First-principles data

crystal & space group & method & result & observed \\
\hline
Cu3MgBr5 & P1 & r²SCAN+rVV10 & incompressibility 30 GPa & - \\
LiAsSe2 & Cc & r²SCAN+rVV10 & magnetic moment per atom 0.00 μB per atom & - \\
Li2MgNiH4 & I-4 & r2SCAN meta-GGA & calculated energy band gap 0.96 eV & - \\
NiAs-type nickel bismuthide & - & r2SCAN meta-GGA & incompressibility 102 GPa & - \\
perovskite Ti3AlN & - & r2SCAN meta-GGA & incompressibility 174 GPa & - \\
brunogeierite (iron orthogermanate) & - & DFT (PBE) & volume per atom 10.8 A^3/atom & volume 10.63 Å³/atom (diffraction) \\
Cs2PbCuCl6 & I4/mmm & r²SCAN+rVV10 & incompressibility 33 GPa & - \\
Sr2ZnN2 & I4/mmm & r2SCAN meta-GGA & crystal density 4.70 g/cm^3; energy above the lowest-energy combination of other phases -146 meV atom⁻¹; cohesive energy 3.65 eV atom⁻¹ & - \\
RbLuW2O8 & C2/c & the Bethe-Salpeter equation (on r²SCAN's bands) & BSE-calculated electron–hole binding energy of the lowest-lying spin-singlet exciton 1.113 eV; splitting between the lowest singlet and the lowest bright exciton 352 meV; splitting between the lowest singlet and the first non-dark singlet 159 meV; total oscillator strength f_tot of the first bright exciton 0.32 per nm³; oscillator strength of the first bright exciton along its strongest polarization direction 1.0 per nm³; exciton singlet–triplet splitting 340.7 meV & - \\
Cs2KVF6 & Fm-3m & HSE06 hybrid DFT & calculated energy band gap 3.52 eV & - \\
KCuI2 & C2/m & r²SCAN+rVV10 & magnetic moment per atom 0.00 μB per atom & - \\
Mn2Zn4As2Te3 & I-4m2 & r²SCAN+rVV10 & crystal density 5.62 g/cm^3; energy above the lowest-energy combination of other phases 27 meV atom⁻¹; cohesive energy 2.91 eV atom⁻¹ & - \\
PmAu5Zn & P4_2/mmc & r2SCAN meta-GGA & crystal density 14.83 g/cm^3; total DOS at the Fermi energy 0.363 per eV per atom & - \\
Rb2PdI2Br4 & I4/mmm & r²SCAN+rVV10 & volume per atom 33.4 A^3/atom & volume 35.45 Å³/atom (diffraction) \\
CsAuS2 & P4/mbm & HSE06 hybrid DFT & calculated energy band gap 2.10 eV & - \\
Cu2S & C2/c & r2SCAN meta-GGA & crystal density 5.43 g/cm^3; energy above the lowest-energy combination of other phases 34 meV atom⁻¹; cohesive energy 3.77 eV atom⁻¹ & Cu2S (chalcocite, monoclinic, P21/c): density 5.6 g/cm³; Cu2S (phase not stated): cohesive energy 3.55 eV per atom (heats of formation) \\
germanium dibromide & Pmn2_1 & r²SCAN+rVV10 & calculated energy band gap 1.99 eV & - \\
tetragonal strontium disilicide & - & r2SCAN meta-GGA & magnetic moment per atom 0.00 μB per atom & - \\
Sc2Ni2AsP & Pmn21 & r2SCAN meta-GGA & magnetic moment per atom 0.00 μB per atom & - \\
Pb4CuO5 & P422 & r2SCAN meta-GGA & crystal density 7.91 g/cm^3; energy above the lowest-energy combination of other phases 119 meV atom⁻¹; cohesive energy 3.97 eV atom⁻¹ & - \\
Na2CuMnCl6 & P2_1/c & r²SCAN+rVV10 & largest altermagnetic band splitting 0.23 eV; mean altermagnetic band splitting 0.044 eV; altermagnetic (AM) stabilisation energy ΔE = min(E_non-AM) − min(E_AM) 1.2 meV per magnetic atom & - \\
ZnAlF5 & Immm & r2SCAN meta-GGA & volume per atom 11.5 A^3/atom & - \\
Ra2SnCl6 & P31m & r2SCAN meta-GGA & electronic contribution to the dielectric constant from r2SCAN 3.52 & - \\
ScBC & P63/mmc & rev-vdW-DF2 & volume per atom 8.9 A^3/atom & - \\
Mn7InO12 & Im-3 & r2SCAN meta-GGA & crystal density 5.70 g/cm^3; energy above the lowest-energy combination of other phases 92 meV atom⁻¹; cohesive energy 4.91 eV atom⁻¹; total DOS at the Fermi energy 0.20 per eV per atom & - \\
rubidium tetrafluoroaluminate & P4/mbm & r²SCAN+rVV10 & magnetic moment per atom 0.00 μB per atom & - \\
LiMgAlF6 & P4_2nm & r2SCAN meta-GGA & incompressibility 90 GPa & - \\
Y8Pt7As5 & P4/mmm & r2SCAN meta-GGA & crystal density 9.38 g/cm^3; cohesive energy 5.77 eV atom⁻¹; total DOS at the Fermi energy 0.46 per eV per atom & - \\
Sr2ZrGeO6 & I4/m & r2SCAN meta-GGA & volume per atom 12.4 A^3/atom & - \\
NH4WCl4 & C2 & r²SCAN+rVV10 & formation energy per atom -0.83 eV atom⁻¹ & - \\
TiNiGe & Pnma & r2SCAN meta-GGA & magnetic moment per atom 0.00 μB per atom & - \\
trigonal zirconium molybdate & P-3m1 & HSE06 hybrid DFT & magnetic moment per atom 0.00 μB per atom & - \\